{"compound": "rhombohedral PbBi₂Po₄", "space_group": "R-3m", "method": "DFT (LDA)", "volume [Å³/atom]": 34.9}
{"compound": "InAl2P2Sb", "space_group": "Imm2", "method": "DFT (PBEsol)", "volume [Å³/atom]": 24.6}
{"compound": "tetragonal WCu₆Ni", "space_group": "P4/mmm", "method": "DFT (PBEsol)", "volume [Å³/atom]": 11.9}
{"compound": "orthorhombic Au₃Ag₂BiIn₂", "space_group": "Fmmm", "method": "PET-OMat-S (machine-learned potential)", "volume [Å³/atom]": 21.1}
{"compound": "cubic V₆AlSn", "space_group": "Pm-3", "method": "DFT (r2SCAN)", "volume [Å³/atom]": 14.4}
{"compound": "monoclinic HfO₂", "space_group": "C2/m", "method": "MACE-MPA-0+D3(BJ) (machine-learned potential)", "volume [Å³/atom]": 14.5, "experimental value": "HfO2 (P21/c): volume = 11.53 Å³/atom (diffraction)"}
{"compound": "trigonal Y₃AsS₂", "space_group": "P-3m1", "method": "DFT (PBEsol)", "volume [Å³/atom]": 21.5}
{"compound": "monoclinic SrIn₂P₂", "space_group": "C2/m", "method": "PET-MAD-S 1.6 (machine-learned potential)", "volume [Å³/atom]": 26.4, "experimental value": "SrIn2P2 (P63/mmc): volume = 25.86 Å³/atom (90 K, diffraction)"}
{"compound": "BaIrNiSi2", "space_group": "I-4m2", "method": "r²SCAN+rVV10", "volume [Å³/atom]": 19.8}
{"compound": "In3Bi3SeS7", "space_group": "Cm", "method": "DFT (PBEsol)", "volume [Å³/atom]": 26.8}
{"compound": "tetragonal PdCu₈", "space_group": "I4/mmm", "method": "EAM (force field)", "volume [Å³/atom]": 12.2}
{"compound": "monoclinic InGa₄AsSb₄", "space_group": "Cm", "method": "hybrid DFT (HSE06)", "volume [Å³/atom]": 28.8}
{"compound": "monoclinic Ta₄V₄Pd", "space_group": "Cm", "method": "PET-OMat-S (machine-learned potential)", "volume [Å³/atom]": 15.8}
{"compound": "RhPS", "space_group": "P213", "method": "DFT (r2SCAN)", "volume [Å³/atom]": 15.1}
{"compound": "SnCoGe", "space_group": "F-43m", "method": "r²SCAN+rVV10", "volume [Å³/atom]": 16.8}
{"compound": "triclinic AgZnGaSe₃", "space_group": "P1", "method": "BEEF-vdW", "volume [Å³/atom]": 25.7}
{"compound": "tetragonal La₅As₄S", "space_group": "I4/mmm", "method": "PET-OMat-S (machine-learned potential)", "volume [Å³/atom]": 28.9}
{"compound": "triclinic CuMnGaSe₃", "space_group": "P1", "method": "PET-OMat-S (machine-learned potential)", "volume [Å³/atom]": 23.5}
{"compound": "infinite-layer CaFeO₂", "space_group": "P4/mmm", "method": "DFT (r2SCAN)", "volume [Å³/atom]": 11.7, "experimental value": "volume = 12.69 Å³/atom (diffraction)"}
{"compound": "monoclinic KGaTe₂", "space_group": "C2/m", "method": "WC", "volume [Å³/atom]": 30.5}
{"compound": "tetragonal IrCo₄", "space_group": "I4/mmm", "method": "PET-OMat-S (machine-learned potential)", "volume [Å³/atom]": 11.7}
{"compound": "orthorhombic Au₁₂InSb₃", "space_group": "Fmm2", "method": "PET-OMat-S (machine-learned potential)", "remark": "doubtful: it relaxed to a cell whose proportions differ from the given one's by over 8%", "volume [Å³/atom]": 19.8}
{"compound": "monoclinic La₂Ni₂O₅", "space_group": "C2/c", "method": "DFT (PBEsol)", "remark": "doubtful", "volume [Å³/atom]": 12.1}
{"compound": "tetragonal V₁₂Zn₃HgN₂", "space_group": "I4mm", "method": "DFT (PBEsol)", "volume [Å³/atom]": 12.4}
{"compound": "orthorhombic Y₃RhAlIn₂Ge₂", "space_group": "Ama2", "method": "DFT (PBEsol)", "volume [Å³/atom]": 20.6}
{"compound": "HfZrPt16", "space_group": "C2/m", "method": "DFT (PBEsol)", "volume [Å³/atom]": 15.4}
{"compound": "monoclinic Pd₅Au", "space_group": "C2/m", "method": "EAM (force field)", "volume [Å³/atom]": 15.1}
{"compound": "rhombohedral Al₂B₄N₅P", "space_group": "R3", "method": "HSE06+D3", "volume [Å³/atom]": 11.2}
{"compound": "tetragonal AgCuAl", "space_group": "I4mm", "method": "DFT (PBEsol)", "volume [Å³/atom]": 14.2}
{"compound": "orthorhombic RbVO₃", "space_group": "Pbcm", "method": "DFT (PBEsol)", "volume [Å³/atom]": 17.0, "experimental value": "volume = 17.18 Å³/atom (diffraction)"}
{"compound": "tetragonal ordered AlTe₀.₅S₀.₅", "space_group": "P4/mmm", "method": "HSEsol", "volume [Å³/atom]": 20.7}
{"compound": "KO3Br", "space_group": "R3m", "method": "DFT (LDA)", "volume [Å³/atom]": 15.2, "experimental value": "volume = 16.95 Å³/atom (diffraction)"}